{"compound": "BaPdMnGa", "space_group": "Cm", "method": "TASK", "net magnetic moment μ [μB per atom]": 1.0}
{"compound": "Y2AsSb", "space_group": "#194", "system": "(11-20) surface plane, 10.4-Å-thick slab", "method": "vdW-DF-cx", "vacuum work function [eV]": 3.7}
{"compound": "Sc3Pd12Sb", "space_group": "P4/mmm", "system": "neutral Sc-on-Pd antisite (site 4 of 5), 32-atom cell", "method": "DFT (PBEsol)", "electronic density of states near the Fermi level (within about 0.4 eV) [states/eV per atom]": 0.331}
{"compound": "Rh3WMg2", "space_group": "#123", "system": "Ru_Rh (next to 8 Mg and 4 Rh), 1 in every 12 substituted", "method": "PET-OMAD-S (machine-learned potential)", "substitution energy [eV]": 1.5}
{"compound": "InSc2N3", "space_group": "#59", "system": "(010) surface plane, 6.8-Å-thick slab", "method": "DFT (PBEsol)", "surface energy σ [J/m2]": 1.1}
{"compound": "CdBa2TeO6", "space_group": "#148", "system": "V_O[0], relative to the pure elements, supercell of 30 atoms", "method": "MACE-MPA-0+D3(BJ) (machine-learned potential)", "defect formation enthalpy ΔH_f [eV]": 3.1}
{"compound": "wolfram", "space_group": "#223", "system": "(110) surface plane, 15.1-Å-thick slab", "method": "hybrid DFT (HSE06)", "vacuum work function [eV]": 4.7, "lab value": "W (Im-3m): work function 5.1 eV ((110) face, clean metal, UV photoelectron spectroscopy)"}
{"compound": "Ti5Ru2C3", "space_group": "R-3m", "system": "neutral B interstitial, 40-atom cell", "method": "DFT (r2SCAN)", "electronic density of states near the Fermi level (within about 0.4 eV) [states/eV per atom]": 0.505}
{"compound": "TaBa2N3", "space_group": "#15", "method": "hybrid DFT (HSE06)", "computed E_gap [eV]": 3.0}
{"compound": "TiYNO2", "space_group": "#24", "system": "O_i[0], relative to the pure elements, supercell of 40 atoms", "method": "DFT (PBEsol)", "defect formation enthalpy ΔH_f [eV]": 0.9}
{"compound": "BiHgBaNa", "space_group": "#216", "system": "Na_Ba[0], cell size N_atoms = 32", "method": "DFT (PBEsol)", "computed max. energy gap near E_F [eV]": 0.440, "computed HOMO-LUMO gap [eV]": 0.000}
{"compound": "InAu6Hf", "space_group": "#12", "system": "V_Au[0] (next to 8 Au, 1 Hf and 3 In), cell size N_atoms = 32", "method": "r²SCAN+SOC", "electronic density of states near the Fermi level (within about 0.4 eV) [states/eV per atom]": 0.268}
{"compound": "Ge7Si4C", "space_group": "#8", "method": "DFT (r2SCAN)", "unit-cell edge length a [Å]": 14.24, "unit-cell parameter b [Å]": 3.813, "length of lattice vector c [Å]": 9.135}
{"compound": "Sc7As2Te2", "space_group": "#44", "system": "V_As[0], cell size N_atoms = 33", "method": "DFT (r2SCAN)", "remark": "doubtful: the average over energy may be far from the value at the Fermi level itself, and can even change the other way", "electronic density of states near the Fermi level (within about 0.4 eV) [states/eV per atom]": 0.939}
{"compound": "Sc4Te4Se", "space_group": "#12", "system": "(110) surface plane, 15.1-Å-thick slab", "method": "SG4", "electronic density of states near the Fermi level (within about 0.2 eV) [states/eV per atom]": 0.530}
{"compound": "Ba5RhAu2", "space_group": "Pbam", "system": "(100) surface, 9.0 Å film", "method": "HISS", "remark": "doubtful: it includes the strain energy of another functional's geometry", "surface energy σ [J/m2]": 0.2}
{"compound": "Ga2Mg5Ca", "space_group": "#71", "system": "Ge_Ga, 1 in every 6 substituted", "method": "hybrid DFT (HSE06)", "electronic density of states near the Fermi level (within about 0.4 eV) [states/eV per atom]": 0.309}
{"compound": "AlNi3YB", "space_group": "#191", "method": "DFT (r2SCAN)", "unit-cell edge length a [Å]": 5.178, "length of lattice vector c [Å]": 6.653}
{"compound": "Sn6Zn6ZrLa5", "space_group": "#157", "system": "dopants close together", "method": "DFT (r2SCAN)", "electronic density of states near the Fermi level (within about 0.4 eV) [states/eV per atom]": 0.346, "defect–defect interaction energy (negative if attractive) [eV]": -0.599}
{"compound": "Rh3Pb2S2", "space_group": "R-3m", "system": "In substituting for Pb (6-fold site), 1 in 8", "method": "DFT (r2SCAN)", "remark": "doubtful: the average over energy may be far from the value at the Fermi level itself, and can even change the other way", "electronic density of states near the Fermi level (within about 0.4 eV) [states/eV per atom]": 0.447}
{"compound": "Ba2BiTaO6", "space_group": "R-3", "system": "Co substituting for Ta, 1 in 4", "method": "r²SCAN+rVV10", "remark": "doubtful", "computed max. energy gap near E_F [eV]": 0.617, "lab value": "Ba2BiTaO6 (R-3): band gap 3.2 eV (film, 40 nm, optical absorption)"}
{"compound": "Ba2SnBi2", "space_group": "Cmc21", "method": "DFT (r2SCAN)", "formation energy from the elements [eV per atom]": -0.9}
{"compound": "Al7Ag3Y3Ge", "space_group": "#1", "system": "far configuration", "method": "optB86b-vdW", "electronic density of states near the Fermi level (within about 0.4 eV) [states/eV per atom]": 0.398}
{"compound": "PtCo2Fe2", "space_group": "#160", "system": "Pt_Fe[0] (next to 6 Co and 6 Fe), cell size N_atoms = 35", "method": "DFT (PBEsol)", "electronic density of states near the Fermi level (within about 0.4 eV) [states/eV per atom]": 1.100, "DOS spin polarization near E_F [%]": -45.16, "cell spin magnetic moment [Bohr magnetons]": 59.7, "largest on-site spin moment [Bohr magnetons]": 2.728}